DFT results

[DFT (PBEsol)] ZrFe6Ge6 in P6/mmm: N(E) within ~0.4 eV of E_F = 0.895 states/eV per atom, spin polarization around the Fermi energy = -22.28 %, largest local spin magnetic moment μ_spin = 1.883 Bohr magnetons; vs measured: ordered moment 1.96 μB (for Fe, 2 K, powder neutron diffraction)
[GW (G₀W₀@PBE)] Ge3SiO8 in C2/m: calculated direct band gap = 4.587 eV